HgCd2SeS2 in Imm2, No. 44, (132) facet | r2SCAN+rVV10 | surface energy 0.5 J/m2
KBaVO4 in Pnma, No. 62 | DFT (r2SCAN) | V/N 17 Å3/atom [expt.: volume 16.99 Å³/atom (diffraction)]
LaNiRhGa2 in P4/nmm, (103) surface, no spin | DFT (r2SCAN) | surface energy 1.4 J/m2
Mg3SbN in Pm-3m, No. 221 | r2SCAN+rVV10 | G 70 GPa | elastic modulus (E) 166 GPa
Ba4LaO5 in I4, No. 79, neutral V(O) defect, O-rich | r2SCAN+rVV10 | formation energy E_f 6.8 eV
ScTaN2 in P6_3/mmc, No. 194 | hybrid DFT (HSE06) | net spin moment 0.0 Bohr magnetons per atom
Ir2ZnAl in P4/mmm, No. 123 | DFT (r2SCAN) | G 124 GPa | elastic modulus (E) 318 GPa
Nb5Ge3 in I4/mcm, No. 140, (211) facet | DFT (r2SCAN) | surface energy 2.3 J/m2
Cu2Zn in P-3m1, No. 164, (10-10) facet | r2SCAN+rVV10 | surface energy 1.7 J/m2
Lu16Bi15MoO48 in R3, No. 146 | DFT (r2SCAN) (remark: the magnetic order is undecided) | highest magnetic moment on any atom 1.70 μB | saturation magnetisation μ_0M_s 0.03 T | energy of the lowest non-ferromagnetic order relative to the ferromagnetic state 0.0 meV per magnetic atom
ordered Sr0.25Ca0.75O in R-3m, No. 166 | DFT (r2SCAN) | V/N 15 Å3/atom
CaNiSi2O6 in C2/c, No. 15, ion: Li, by: interstitial, directions: 1 | r2SCAN (on a learned potential's structures, which DFT didn't relax again where its forces were small, with any size correction from that potential's own relaxations) | diffusion barrier of interstitial lithium along the most favourable path 0.58 eV
SrMgH4 in Cmc2_1, No. 36 | DFT (r2SCAN) | V/N 12 Å3/atom
Ba2CaMoO6 in Fm-3m, No. 225 | DFT (r2SCAN) | G 68.5 GPa | elastic modulus (E) 173 GPa
Ag2CdGeS4 in Pmn21 | a search for surface states (r2SCAN) (remark: may differ on a face or cut of like energy) | calculated band gap narrowing due to unoccupied surface states 0.00 eV | calculated in-gap extent of occupied surface states above the bulk VBM 0.01 eV | calculated portion of the bandgap spanned by surface states 0.01 eV
ordered Cd0.2Zn0.8Se in I-4m2, No. 119 | hybrid DFT (HSE06) | calculated band-gap energy 2.1 eV [expt.: Cd0.2Zn0.8Se (alloy, zincblende, F-43m): band gap 2.37 eV (film, 300 K, spectroscopic ellipsometry)]
Pa3Sb4 in I-43d | r2SCAN+rVV10 | V/N 27 Å3/atom
Ag2MgGeO4 in I-4, No. 82, neutral V(Mg) defect, Mg-rich | DFT (r2SCAN) | formation energy E_f 8.0 eV
TaNb2VSe8 in R3m | r2SCAN+rVV10 (remark: the magnetic order is undecided) | net spin moment 0.3 Bohr magnetons per atom
CaMgGeO4 in Pnma | DFT (r2SCAN) | depth of the hole polaron level 2.00 eV | self-trapping energy for holes 0.757 eV
Sc2Pt3Si2 in Pbam, No. 55, (111) facet | DFT (r2SCAN) | work function 3.8 eV
La9Al5S21 in P6_3, No. 173 | an estimate of Ce³⁺'s light (r2SCAN+U ΔSCF and a learned potential's force constants, scaled to measurement) | estimated Ce³⁺ 5d→4f emission energy 2.50 eV
bcc Fe in Im-3m, (111) surface | DFT (r2SCAN) | surface energy 2.8 J/m2 [expt.: Fe (Im-3m): mean surface energy 2 J/m²]
beta-Ga2Se3 in Cc, As on Se's site | r2SCAN, against HSE06's band edges | deepest defect transition level, from the nearer of the VBM and CBM 0.65 eV | acceptor level above the VBM 0.65 eV | classical energy barrier to non-radiative capture at the defect 0.56 eV | photon energy at the acceptor emission maximum 1.01 eV
Rb2Te5 in C2/m, No. 12 | r2SCAN+rVV10 | G 9 GPa | elastic modulus (E) 24 GPa
Ga4Sb2O9 in Pbam | DFT (r2SCAN) | net spin moment 0.0 Bohr magnetons per atom
CuGa3P2Se2 in P-4m2, No. 115, gap: HSE06, wavelength: 589, thickness: 500 | r2SCAN with independent particles and HSE06's gap, at long wavelengths | n(0) (IPA) 2.89 | IPA birefringence Δn(0) in the static limit 0.079
ordered GeTe0.75Se0.25 in P2/c, No. 13 | a search for surface states (r2SCAN+rVV10) (remark: may differ on a face or cut of like energy; the crystal distorts in a learned potential; a narrow gap among heavy atoms, without spin-orbit coupling) | calculated band gap narrowing due to unoccupied surface states 0.00 eV | calculated in-gap extent of occupied surface states above the bulk VBM 0.00 eV | calculated portion of the bandgap spanned by surface states 0.00 eV
CdCN2 in R-3m, No. 166 | r2SCAN+rVV10 | net spin moment 0.0 Bohr magnetons per atom
LaP7 in P21/c, (001) surface | r2SCAN+rVV10 | surface energy 0.9 J/m2
chalcopyrite BeGeAs2, (114) facet | r2SCAN+rVV10 (remark: may be polar) | surface energy 1.2 J/m2
ZrNi2Si2 in I4/mmm, No. 139, Fe(i) defect | DFT (r2SCAN) | change in total magnetic moment of the cell on adding one Fe atom 2.18 μB